Computed values

Ga2PbBr6 in R3 / HSE06+D3 / volume per atom: 36 Å3/atom
hcp Mg in P6_3/mmc, #194 / r2SCAN+D3(BJ) / volume per atom: 22 Å3/atom [experimental value: volume 23.79 Å³/atom (diffraction)]
NbSbTi in P4/nmm, #129 / HSE06 hybrid DFT / volume per atom: 19 Å3/atom
AlPt4Ta in F-43m, #216 / r2SCAN+rVV10 / volume per atom: 16 Å3/atom
Nb3TaV in Cm, #8 / r2SCAN meta-GGA / volume per atom: 17 Å3/atom
CaSb4Sr in P-1, #2, -1% biaxial strain in the (001) plane / HISS / volume per atom: 31 Å3/atom
CuNZr2 in R3m, #160 / DFT (PBEsol) / volume per atom: 15 Å3/atom
3R graphite (C), -1% uniaxial strain along [11-20] / r2SCAN+rVV10 / volume per atom: 9 Å3/atom [experimental value: unstrained C (R-3m): volume 8.74 Å³/atom (diffraction)]
BrClH2K4 in P2/m, #10, at 2 GPa / DFT (PBEsol) / volume per atom: 25 Å3/atom
Ca2MgSe3 in Immm, #71 / LAK / volume per atom: 25 Å3/atom
As5P3 in P3m1, #156 / r2SCAN+D3(BJ) / volume per atom: 23 Å3/atom
AgAuIn2Zr8 in C2/m, #12, +1% biaxial strain in the (001) plane / DFT (PBEsol) / volume per atom: 21 Å3/atom
CdMgS2Se2Zn2 in C2, #5 / MACE-MPA-0+D3(BJ) (machine-learned potential) / volume per atom: 23 Å3/atom
B4NbTa2 in Immm, #71 / DFT (PBEsol) / volume per atom: 10 Å3/atom
PdAuCu2 in R3m / EAM (force field) / volume per atom: 14 Å3/atom
WPdPt in Cmcm, +3.6% biaxial strain in the (100) plane / PET-MAD-S 1.6 (machine-learned potential) / volume per atom: 16 Å3/atom
B8NbV in C2/m, #12, at 3 GPa / DFT (PBEsol) / volume per atom: 8 Å3/atom
Bi4O4TeS in Cmmm / DFT-LDA / volume per atom: 18 Å3/atom
As3BiTl4 in P-43m, #215 / PET-OMAD-S (machine-learned potential) / volume per atom: 33 Å3/atom
CaLa2Zn in P4/mmm, -0.8% biaxial strain in the (100) plane / PET-OMat-S (machine-learned potential) / volume per atom: 33 Å3/atom
BiKLiRb in P2_1/m, #11 / HISS / volume per atom: 39 Å3/atom
CaMgSe2 in R-3m, #166 / PET-MAD-S 1.6 (machine-learned potential) / volume per atom: 23 Å3/atom
ScTe in P6_3/mmc, #194, +1.6% biaxial strain in the (0001) plane / r2SCAN+SOC / volume per atom: 26 Å3/atom [experimental value: unstrained ScTe (P63/mmc): volume 24.71 Å³/atom (293 K, diffraction)]
Al4As3In3P4 in R3m, #160 / HSE06 hybrid DFT / volume per atom: 24 Å3/atom